Computed values

Compound; Symmetry; Functional; Elastic stiffness c44 [GPa]; Polycrystalline Poisson's ratio ν (Hill average); Longitudinal acoustic velocity (polycrystalline average) [km/s]; Transverse acoustic velocity vT in polycrystalline form [km/s]; Elastic Debye temperature θD [K]; experiment
ScAl2N3; I-4m2; PET-OMat-S (machine-learned potential); 87.46; 0.301; 9.098; 4.856; 707.1; -
HfSiC2; P-4m2; PET-MAD-S 1.6 (machine-learned potential); 63.42; 0.338; 5.826; 2.882; 411.2; -
AlB2-type hafnium diboride; -; PET-OMAD-S (machine-learned potential); 221.1; 0.148; 6.657; 4.279; 654.6; Poisson's ratio = 0.12 (AlB2 type), Debye temperature = 550 K
ordered Mg0.5Zn0.5S0.5Se0.5; P3m1; PET-OMAD-S (machine-learned potential); 17.42; 0.334; 4.822; 2.407; 285.0; -
B2 NiAl; Pm-3m; LDA; 132.7; 0.305; 6.889; 3.649; 539.1; C44 = 112.1 GPa (B2), Poisson's ratio = 0.31 (single crystal, aggregate average of measured single-crystal constants)
Nb2W2C3; I4/mmm; SevenNet-0 (machine-learned potential); 48.83; 0.390; 6.108; 2.598; 378.8; -
WVN2; P-6m2; PET-OMAD-S (machine-learned potential); 184.4; 0.260; 7.119; 4.056; 638.3; -
dirhodium phosphide (Rh2P); Fm-3m; PBEsol; 55.39; 0.333; 6.351; 3.178; 442.9; -